Computed values

compound	symmetry	system	theory	remark	result	measured
intermetallic ScIrFeGa	F-43m, No. 216	-	MACE-MPA-0 (machine-learned potential)	-	Hill-averaged shear modulus GH 68.41 GPa; isotropic Young's modulus in the Voigt–Reuss–Hill (VRH) scheme 177.3 GPa; elastic tensor component C11 211.4 GPa; elastic tensor component C12 111.7 GPa; elastic tensor component C44 84.61 GPa; Poisson's ratio (Voigt–Reuss–Hill average) 0.296	-
NaZnP (sodium zinc phosphide)	P-6m2, No. 187	-	AM05	-	ΔEf -0.36 eV atom⁻¹	-
MgZn3Te4	Pmm2	-	PBEsol	-	theoretical Eg^dir 1.391 eV	MgZn3Te4 (alloy, F-43m): band gap 2.4 eV (UV-vis-NIR transmittance)
ScGaN2	P4/nmm	-	PBEsol	-	bulk modulus B 212 GPa	-
Cd4SnSe5	I4/mmm	+2% uniaxial strain along [110], other dimensions held	PBEsol	-	average DOS within approximately ±0.2 eV of the Fermi level 0.184 states/eV per atom; strain-induced change in total energy 2.930 meV/atom; axial stress under uniaxial loading (tensile positive) 2.068 GPa	-
Cu₂MgSiS₂Se₂	Fmm2, No. 42	-	SevenNet-0 (machine-learned potential)	-	bulk modulus B 65 GPa	-
Sc2IrSn	P4/mmm	-	PBEsol	doubtful	average Fermi velocity 3.737 10⁵ m/s	-
intermetallic PtNiCu₆	P4/mmm, No. 123	-	r2SCAN-L	-	atomic volume 12.1 Å³ per atom	-
GaAlBi2	R3m	-	SCAN	-	theoretical band gap Eg 0.00 eV	-
LiSn₂Cl₅ (lithium tin chloride)	P1, No. 1	-	HSE06	-	lowest ω_opt(Γ) (< 0 if imaginary) 40.99 1/cm	-
15R-SiC	R3m	-1.6% uniaxial strain along [11-20]	PBEsol	-	strain-induced change in total energy 3.956 meV/atom; axial stress under uniaxial loading (tensile positive) -7.747 GPa	-
Cs2AuI	Fm-3m	-	r²SCAN	-	atomic volume 44.8 Å³ per atom	-